At the PBEsol level, CaSnCd2O4 (calcium tin cadmium oxide) in Aem2 shows a volume of 14.0 Å³/atom.
According to PBEsol, Mg2Pt9Ru in P4/mmm has a volume of 14.8 Å³/atom.
At the rVV10 level, FeNb2S6 (iron niobium sulfide) in Cm (-0.8% uniaxial strain along [010]) shows a volume of 18.7 Å³/atom.
According to EAM (force field), intermetallic Pt6Al in R-3 has a volume of 15.7 Å³/atom.
According to r²SCAN, intermetallic TaMoAuAl5 in Pmm2 (-0.5% biaxial strain in the (100) plane) has a volume of 15.4 Å³/atom.
At the MACE-MPA-0 (machine-learned potential) level, Sr2PbO4 (strontium lead oxide) in P21/c shows a volume of 18.0 Å³/atom. Measurements on Sr2PbO4 (Pbam) find a volume of 15.47 Å³/atom (diffraction).
According to rev-vdW-DF2, PtS2F2 in C2/m (at 4.5 GPa) has a volume of 16.7 Å³/atom.
According to rev-vdW-DF2, HgF (mercury fluoride) in I4/mmm (at 0.5 GPa) has a volume of 18.6 Å³/atom. Experimentally, HgF (I4/mmm) at ambient pressure has a volume of 18.25 Å³/atom (diffraction).
At the mBEEF level, CdBiSeS in R3m shows a volume of 25.2 Å³/atom.
According to HSE06+D3, C6H4FNO in P21 has a volume of 10.6 Å³/atom.
According to rev-vdW-DF2, As2S2Se in R3m has a volume of 21.2 Å³/atom.
At the PET-MAD-S 1.6 (machine-learned potential) level, Ca4Sb2S in I4/mmm shows a volume of 31.1 Å³/atom.
At the r²SCAN level, SnCdAgCuSe2Te2 in P1 shows a volume of 29.0 Å³/atom.
At the HSE06 level, ordered Mg0.6Hg0.4S0.8Te0.2 in Imm2 shows a volume of 25.7 Å³/atom.
According to EAM (force field), Fe3Pt2Co3 in P-4m2 has a volume of 11.9 Å³/atom.
According to PET-OMAD-S (machine-learned potential), ordered Zn0.5Cd0.5TlF3 in P4/mmm (at 3 GPa) has a volume of 15.0 Å³/atom.
According to PBEsol, Ca4Mg2As2BiSb in Cm (+0.5% uniaxial strain along [001]) has a volume of 27.7 Å³/atom.
According to MACE-MPA-0 (machine-learned potential), intermetallic Fe2Co in P-3m1 (+1.2% biaxial strain in the (0001) plane) has a volume of 11.9 Å³/atom.
At the LDA level, Ru2Ta3CN4 in P3m1 shows a volume of 10.3 Å³/atom.
At the PBEsol level, ordered Mg0.5Zn0.5Te in Pmn21 (+2% uniaxial strain along [100]) shows a volume of 30.7 Å³/atom.
At the PBEsol level, SrCuFe2F8 in Cmmm shows a volume of 13.5 Å³/atom.
According to HSE12s+SOC, infinite-layer CuSrO2 (at 2 GPa) has a volume of 12.8 Å³/atom.
At the r²SCAN level, GeSb3 in R-3m shows a volume of 29.2 Å³/atom.
At the HSE06 level, AgLaSrS2Se in Cmcm shows a volume of 26.5 Å³/atom.